Calculated properties

We ran PBE0 on B1 strontium oxide and found that its TO phonon at Γ is 209 cm⁻¹. Experiment gives it a zone-centre TO phonon of 229 cm⁻¹.

When nickel phosphorus trisulfide (C2/m) is calculated with LDA, the volume is 16.9 Å³ per atom.

We ran HSE06+D3 on thulium phosphate (I4_1/amd) (remark: without LO-TO splitting) and found that its highest zone-center phonon frequency is 1101 cm⁻¹. Experiment gives it a highest zone-centre phonon of 1061 cm⁻¹ (295 K, micro-Raman).

When DyFeO3 (Pnma) is calculated with revPBE (remark: 4f levels left out), the calculated band gap is 0.71 eV. Experiment gives DyFeO3 (Pnma) a band gap of 2.1 eV (nanostructure).

We ran PBE+D3 on wurtzite cadmium selenide and found that its elastic constant C33 is 78.9 GPa, its elastic constant C44 is 11.4 GPa and its elastic constant C66 is 12.6 GPa. When CdSe (P63mc) is measured, the C33 is 84.5 GPa (at room temperature, on a single crystal), the C44 is 13.2 GPa and the C66 is 14.4 GPa (wurtzite, single crystal).

We ran vdW-DF-cx on orthorhombic cobalt monophosphide and found that its lattice constant a is 5.030 Å, its lattice constant b is 3.245 Å and its lattice constant c is 5.491 Å. In experiments on CoP (Pnma), a = 5.6 Å (oP8, on the paper's own axes).

When Sc3CrO6 (R-3) is calculated with r2SCAN+rVV10, the lattice constant a is 8.753 Å and the lattice constant c is 10.184 Å. As measured, Sc3CrO6 (R-3) has a = 8.82, c = 10.22 Å.

When thulium nickel borocarbide (I4/mmm) is calculated with PBEsol, the longitudinal speed of sound is 6.05 km/s, the transverse speed of sound is 3.05 km/s and the Debye temperature is 461 K. Experiment gives TmNi2B2C (phase not stated) a Debye temperature of 320 K (1.5 to 400 K, calorimetric, specific heat).

We ran PBEsol on L21 Ni2TaAl and found that its formation energy is -0.47 eV per atom.

We ran r2SCAN-L on epsilon-FeSi (P213) and found that its net magnetic moment is 0.00 μB per atom. Experiment gives FeSi (phase not stated) a saturation moment per atom of 0.1 μB (5 K, disordered alloy, per Fe atom, magnetisation measurements).

When In4Te3 (Pnnm) is calculated with vdW-DF3-opt2, the calculated least direct gap is 0.08 eV. Experimentally, it has a band gap of 0.48 eV (In4Se3 type, orthorhombic, direct).

When hcp Gd (P63/mmc) is calculated with RPBE, the isotropic shear modulus is 22.4 GPa, the isotropic Young's modulus is 54.2 GPa, the isotropic Poisson's ratio is 0.209, the elastic constant C11 is 62.5 GPa, the elastic constant C12 is 19.4 GPa and the elastic constant C13 is 12.5 GPa. Measurements on Gd (P63/mmc) find a shear modulus of 22.3 GPa (low reliability), a Young's modulus of 57.3 GPa, a Poisson's ratio of 0.259 (α, 298 K), a C11 of 66.7 GPa (hcp, single crystal, 298 K), a C12 of 25.59 GPa (single crystal, 300 K) and a C13 of 20.7 GPa (hexagonal, single crystal, 298 K).

We ran vdW-DF3-opt2 on calciotantite (CaTa4O11) and found that its lattice constant a is 6.229 Å and its lattice constant c is 12.332 Å. In experiments on it, a = 6.217, c = 12.271 Å (X-ray diffraction).

When orthorhombic palladium disulfide is calculated with r2SCAN, the cohesive energy is 3.68 eV per atom.

When rock-salt europium sulfide is calculated with rVV10, the lattice constant a is 5.848 Å. In experiments on EuS (Fm-3m), a = 5.96 Å (NaCl type).

We ran r2SCAN with independent particles and HSE06's gap, where absorption reaches 1 per μm on cubic boron arsenide (on the r2SCAN structure) (remark: by direct transitions alone, 2.28 eV above the indirect gap) and found that its calculated optical gap is 4.11 eV. Experimentally, BAs (F-43m) has a band gap of 1.82 eV (zincblende).

When orthorhombic dicobalt silicide is calculated with LDA, the lattice constant a is 4.763 Å, the lattice constant b is 3.635 Å and the lattice constant c is 6.914 Å. Experimentally, it has a = 4.906, b = 3.729, c = 7.09 Å (powder, Guinier X-ray diffraction, on the paper's own axes).

When Ca4GdO(BO3)3 (Cm) is calculated with PBEsol, the calculated band gap is 3.57 eV.

We ran r2SCANh on GdFe3(BO3)4 (R32) and found that its spin moment of Gd is 6.92 μB and its spin moment of Fe is 4.04 μB.

When rock-salt cesium fluoride is calculated with r2SCAN-L, the volume is 27.0 Å³ per atom. Experiment gives it a volume of 27.11 Å³/atom (diffraction).

We ran optB88-vdW on silver tungstate (Pnn2) and found that its formation energy is -1.45 eV per atom. In the lab, Ag2WO4 (phase not stated) shows a formation enthalpy of -221.2 kcal/mol (298 K).

When half-Heusler titanium cobalt antimonide is calculated with RPBE, the net magnetic moment is 0.00 μB per atom.

When cubic cesium tin chloride (Pm-3m) is calculated with B3LYP, the calculated band gap is 2.19 eV. As measured, it has a band gap of 2.83 eV (cubic perovskite, powder, 300 K, UV-visible diffuse reflectance).

When orthorhombic dimolybdenum carbide is calculated with r2SCAN, the lattice constant a is 4.730 Å, the lattice constant b is 6.061 Å and the lattice constant c is 5.216 Å. As measured, Mo2C (Pbcn) has a = 4.733, b = 6.029, c = 5.205 Å (orthorhombic beta phase, 300 K, Pbcn setting, powder XRD, on the paper's own axes).

When zinc-blende indium arsenide is calculated with PBE+D3, the elastic constant C33 is 75.5 GPa, the elastic constant C44 is 34.6 GPa and the elastic constant C66 is 34.6 GPa. Experimentally, it has a C44 of 39.59 GPa.

We ran revPBE on chalcopyrite-type zinc silicon phosphide (remark: of the electrons alone, at long wavelengths) and found that its refractive index is 3.23 and its birefringence is 0.0213. As measured, it has a refractive index of 3.31 (at 600 nm, in the basal plane, 300 K) and a size of the birefringence of 0.0065 (at 2066 nm, 77 K).

We ran vdW-DF2 on NaInTe2 (I4/mcm) and found that its formation energy is -0.58 eV per atom.

We ran B3LYP on rock-salt europium selenide and found that its calculated band gap is 1.52 eV. Experiment gives EuSe (Fm-3m) an optical gap of 1.78 eV (absorption edge).

We ran PBE0 on rhombohedral boron carbide and found that its calculated band gap is 3.24 eV. Measurements on it find a band gap of 2.0 eV (icosahedral).

We ran r2SCAN+D4 on α-BaZn2As2 (Pnma) and found that its formation energy is -0.84 eV per atom.

We ran HSEsol on SnP2S6 (R3) and found that its formation energy is -0.34 eV per atom.

When Tl2CeP2S7 (P2_1/c) is calculated with vdW-DF3-opt2, the formation energy is -0.77 eV per atom.